MgCu2 in #227 / DFT (PBEsol) / volume per atom 14.0 Å³ per atom; vs expt.: volume = 14.42 Å³/atom (diffraction)
monoclinic hafnium(IV) oxide in #14, under biaxial strain of -1% in the (001) plane / PET-OMat-S (machine-learned potential) / volume per atom 11.5 Å³ per atom; vs expt.: unstrained HfO2 (P21/c): volume = 11.53 Å³/atom (diffraction)
Na4VO4 in #82 / DFT (PBEsol) / volume per atom 17.7 Å³ per atom
ZnCd3O4 in #215, under biaxial strain of +1% in the (111) plane / DFT (PBE) / volume per atom 15.9 Å³ per atom